Simulation summary

A sheet of MgZnI4 (space group P2/m) (2 layers) was studied in r2SCAN+D3(BJ), where its mean electron mass equals 0.38 m_e.
Within DFT (PBEsol), the (110) face of B2 GdZn (5.0 Å slab) is found to have a surface energy of 1.12 J/m2.
Al substituting for Ge (site 1 of 3) in Ge3Si7 (space group Cm) (1 in 9) was studied in GFN1-xTB (tight binding), where its calculated widest gap near the Fermi level equals 0.234 eV and its calculated gap between filled and empty levels equals 0.000 eV. As measured, Si0.7Ge0.3 (alloy, amorphous) has an optical gap of 1.5 eV (film, hydrogenated (a-SiGe:H), Tauc plot).
The (101) face of cooperite (platinum(II) sulfide) (12.2 Å slab) was studied in DFT (PBE), where its electron affinity equals 4.96 eV.
The (001) face of tetragonal dimanganese arsenide (space group #129) (19.0 Å slab) was studied in DFT (PBEsol), where its net moment equals 1.71 μB/atom.
Within DFT (PBEsol), a substitutional vanadium impurity at the molybdenum site in ordered W<sub>0.5</sub>Mo<sub>0.5</sub>O<sub>3</sub> (space group #103) (site fraction 1/4) is found to have a lattice constant c of 7.977 Å and a mean distance from the doped site to its 5 nearest neighbours of 1.823 Å.
Within DFT (PBE), a (110) slab of mercury telluride (roughly 7 Å in thickness, outermost Te sites occupied by Se) is found to have an ionization energy of 5.38 eV.
magnesium metavanadate (space group #12) was studied in DFT (PBEsol), where its lattice constant a equals 9.877 Å, its lattice constant b equals 3.463 Å, its lattice constant c equals 6.998 Å, its density equals 3.114 g/cm³, its mean distance to the nearest neighbour equals 1.736 Å and its β of the conventional cell equals 98.14 °. Experimentally, it has a = 9.28, b = 3.501, c = 6.731 Å (powder, X-ray diffraction, on the paper's own axes).
Within r2SCAN+rVV10, the (010) face of NiSn (space group #62) (9.5 Å slab) is found to have a density of states within about 0.2 eV of the Fermi level of 0.512 states/eV per atom.
HfZr<sub>2</sub>Ti<sub>3</sub>NiAl<sub>2</sub> (space group #38) was studied in DFT-LDA, where its volume equals 17.2 Å³/atom.
Within rev-vdW-DF2, GeSb<sub>2</sub>Se<sub>4</sub> (space group #160) is found to have a lattice constant a of 4.034 Å and a lattice constant c of 38.82 Å.
The (110) surface of TaNbC2 (space group P4/mmm) (8.9 Å film) was studied in DFT (PBE), where its work function equals 3.53 eV.